{"formula": "Ti3GeO8", "sg": "#65", "case": "+2.4% biaxial strain in the (010) plane, other dimensions held", "xc": "GFN1-xTB (tight binding)", "hole effective mass (harmonic mean over directions) [m₀]": 0.988, "total energy per atom referenced to zero strain [meV/atom]": 13.76, "mean biaxial stress (tension positive) [GPa]": 9.320}
{"formula": "LuOs3B2", "sg": "P6/mmm", "case": "+0.8% biaxial strain in the (10-10) plane", "experiment": "unstrained LuOs3B2 (CaCu5 type, P6/mmm): band gap 0 eV (a metal, no gap)", "xc": "r²SCAN", "calculated band gap [eV]": 0.00}
{"formula": "ZnHgSTe", "sg": "#123", "xc": "GGA-PBEsol", "mass per unit volume [g/cm^3]": 8.000, "mean distance to the closest neighbouring atom [Å]": 2.728, "a-axis length [Å]": 4.024, "c lattice constant [Å]": 5.455, "mean bond length between the Zn site and its 6 nearest neighbours [Å]": 2.806}
{"formula": "PbZrTe3", "sg": "#160", "xc": "optB88-vdW", "density of states within about 0.2 eV of the Fermi energy [states/eV per atom]": 0.300}
{"formula": "Tm5Cr21B4", "sg": "#191", "xc": "GGA-PBE", "a-axis length [Å]": 5.106, "c lattice constant [Å]": 17.98}
{"formula": "B2NP", "sg": "#187", "xc": "PET-MAD-S 1.6+D3(BJ) (machine-learned potential)", "remark": "without LO-TO splitting", "highest Γ-point phonon frequency [cm^-1]": 1392}
{"formula": "Ge7Sn", "sg": "#8", "experiment": "Ge7Sn (alloy, Fd-3m): band gap 0.46 eV (film, 295 K, photoluminescence peak)", "xc": "PBE+D3", "calculated band gap [eV]": 0.00}
{"formula": "IrPtAu2", "sg": "#187", "xc": "GGA-PBE", "formation energy [eV atom⁻¹]": 0.25}